{"formula": "RhCo", "sg": "P-6m2", "case": "(11-20)-oriented surface, film thickness 7.9 Å", "xc": "r2SCAN", "density of states within about 0.2 eV of the Fermi level [states/eV per atom]": 0.900, "spin polarisation near the Fermi level [%]": -36.38, "largest spin moment on one atom [μB]": 2.220}
{"formula": "Rb2BiAsO6", "sg": "Fm-3m", "xc": "PBEsol", "energy of formation [eV/atom]": -1.18}
{"formula": "Si2CGe", "sg": "P-4m2", "xc": "PBEsol", "density of states within about 0.4 eV of the Fermi level [states/eV per atom]": 0.201}
{"formula": "ordered Ga0.2Al0.8P", "sg": "I-4", "xc": "PET-OMat-S (machine-learned potential)", "shear modulus (Hill average) [GPa]": 48.02, "Young's modulus (Hill average) [GPa]": 120.2, "elastic constant C11 [GPa]": 134.8, "elastic constant C12 [GPa]": 48.13, "elastic constant C13 [GPa]": 58.35, "elastic constant C33 [GPa]": 124.8}
{"formula": "tetradymite-type Bi2Te2Se", "sg": "R-3m", "case": "freestanding sheet, 1 ML", "xc": "r2SCAN+D3(BJ)", "energy of formation [eV/atom]": -0.28}
{"formula": "MoSi4C5", "sg": "P3m1", "xc": "GFN1-xTB (tight binding)", "density of states within about 0.4 eV of the Fermi level [states/eV per atom]": 0.342}
{"formula": "MoFe2B4", "sg": "Immm", "case": "(001) surface, 18.8 Å film", "xc": "PBEsol", "mean distance to the nearest neighbour [Å]": 1.932, "distance between the film's outermost nuclei [Å]": 17.05, "shortest distance between two atoms [Å]": 1.776}
{"formula": "1T-SnSe2", "sg": "P-3m1", "case": "freestanding sheet, 3 layers thick", "xc": "r2SCAN+D3(BJ)", "electron affinity [eV]": 5.31, "measured": "SnSe2 (P-3m1): electron affinity 5.18 eV (n-type)"}
{"formula": "BaSrBi", "sg": "Imm2", "case": "(100)-oriented surface, film thickness 10.3 Å", "xc": "MACE-MPA-0 (machine-learned potential)", "surface energy [J/m2]": 0.28}
{"formula": "Mo2Fe", "sg": "Fmmm", "xc": "PET-OMat-S (machine-learned potential)", "volume [Å³/atom]": 14.4}
{"formula": "reidite (ZrSiO4)", "sg": "I41/a", "case": "(001)-oriented surface, film thickness 13.1 Å", "xc": "PBEsol", "mean distance to the nearest neighbour [Å]": 1.735, "distance between the film's outermost nuclei [Å]": 12.16, "shortest distance between two atoms [Å]": 1.658}
{"formula": "FeAsS", "sg": "P21/c", "case": "(010)-oriented surface, film thickness 11.2 Å", "xc": "HSE06", "remark": "doubtful: the step to a band edge, which was taken from another method's bands, may not hold here", "calculated band gap [eV]": 0.80, "measured": "bulk FeAsS (P21/c): band gap 0.78 eV"}
{"formula": "ScGe2SbSe5", "sg": "P3m1", "case": "Cl substituting for Se (next to 3 Sc), 5% Cl", "xc": "r2SCAN+rVV10", "lattice constant a [Å]": 3.929, "lattice constant c [Å]": 16.22, "mean distance from the doped site to its 3 nearest neighbours [Å]": 2.662, "change in volume per atom [%]": 0.613}
{"formula": "clinopyroxene MgGeO3", "sg": "C2/c", "case": "(001) surface, 7.6 Å film", "xc": "PBEsol", "electron affinity [eV]": 4.70}
{"formula": "MoSTe", "sg": "P3m1", "case": "nitrogen-for-sulfur substitution (site 4 of 4), with 25% nitrogen", "xc": "r2SCAN+rVV10", "calculated gap between filled and empty levels [eV]": 0.000}
{"formula": "WMo", "sg": "Cmme", "xc": "PET-OMat-S (machine-learned potential)", "energy of formation [eV/atom]": 0.00}
{"formula": "Ba2SrSi6N2O12", "sg": "P3", "xc": "r2SCAN", "energy of formation [eV/atom]": -2.96}
{"formula": "Li4OI2", "sg": "I4/mmm", "case": "sheet, 1 layer", "xc": "HSE06@PBE", "calculated smallest direct gap [eV]": 5.688}
{"formula": "TiNbRu2", "sg": "Fm-3m", "case": "(110)-oriented surface, film thickness 6.6 Å", "xc": "LDA", "remark": "doubtful", "density of states within about 0.2 eV of the Fermi level [states/eV per atom]": 0.689}
{"formula": "CoAg", "sg": "P-6m2", "case": "(11-20)-oriented surface, film thickness 5.3 Å", "xc": "LDA", "remark": "doubtful: it includes the strain energy of another functional's geometry", "surface energy [J/m2]": 1.75}
{"formula": "Ga3AlN4", "sg": "Cm", "case": "Zn substituting for Ga (site 1 of 3), 1 in 12", "xc": "LDA", "calculated widest gap near the Fermi level [eV]": 2.380, "calculated gap between filled and empty levels [eV]": 0.000, "measured": "Ga3AlN4 (alloy, P63mc): band gap 3.95 eV (film, 106 nm, 300 K, spectroscopic ellipsometry)"}
{"formula": "ordered Ga0.75Al0.25As", "sg": "Pm", "case": "neutral interstitial lithium atom, 32-atom cell, μi = μi(pure element)", "xc": "r2SCAN", "remark": "doubtful: it includes the strain energy of another functional's geometry", "defect formation energy [eV]": 0.25}
{"formula": "ordered Sc0.5In0.5N", "sg": "R-3m", "case": "neutral vacancy on the nitrogen sublattice (next to 6 In), 32-atom cell, μi = μi(pure element)", "xc": "LDA", "remark": "doubtful: it includes the strain energy of another functional's geometry", "defect formation energy [eV]": 1.87}
{"formula": "Na2Ag3Cl5", "sg": "C2/m", "case": "(010)-oriented surface, film thickness 7.9 Å", "xc": "HSEsol", "calculated band gap [eV]": 3.37}